First-principles data

| Formula | Space group | Case | Theory | Atomic volume [Å^3/atom] | observed |
|---|---|---|---|---|---|
| In16AgGe16Te47 | P1, #1 | - | r²SCAN+rVV10 | 32 | - |
| AlCdSbS | R3m, #160 | - | r2SCAN | 27 | - |
| Ag8Hf4TaO32P7 | P1, #1 | - | r²SCANh | 15 | - |
| NiMgLa2O6 | R-3, #148 | - | r2SCAN | 11 | - |
| GaLuGe2 | P4/mmm, #123 | - | r2SCAN | 19 | - |
| alpha-MoO3 | Pnma, #62 | - | r²SCAN+D4 | 13 | volume 12.69 Å³/atom (diffraction) |
| FeGeSbO6 | P-31c, #163 | - | r²SCAN+U | 10 | - |
| Ba5In2O2 | C2/m | - | r²SCAN+rVV10 | 34 | - |
| Fe2ThSiC | Cmcm, #63 | - | PBEsol | 14 | - |
| Mg2ZrIn3 | P4/mmm | - | r2SCAN | 22 | - |
| CaCN2 | R-3m | - | r²SCAN+rVV10 | 14 | volume 14.54 Å³/atom (diffraction) |
| HfZr4C5 | R-3m | - | r2SCAN | 13 | - |
| ZrPdSi | Pnma | no spin | r2SCAN | 16 | - |
| Cu3BaSb2 | C2/m, #12 | - | r²SCAN+rVV10 | 22 | - |
| MgGd3O | Pm-3m, #221 | - | r²SCAN+rVV10 | 23 | - |
| AlSbO4 | I41md | - | r2SCAN | 10 | - |
| MoGaO3 | C2/c, #15 | - | r²SCAN+U | 13 | - |
| ordered In0.0625Al1.9375GeS | P2, #3 | - | r²SCANh | 22 | - |
| ScLa31 | Pm-3m, #221 | - | r2SCAN | 38 | - |
| Sc3C | P-3m1, #164 | - | r2SCAN | 20 | - |
| Ni8Co3SnP8O32 | P1, #1 | - | r²SCAN+U | 11 | - |
| Ta4Ba3O12 | Im-3m, #229 | - | r2SCAN | 14 | - |
| SbAsTe3 | C2/m, #12 | - | r²SCAN+rVV10 | 31 | - |
| ZrGeTe4 | Cmc2_1, #36 | - | r²SCAN+rVV10 | 30 | volume 29.04 Å³/atom (150 K, diffraction) |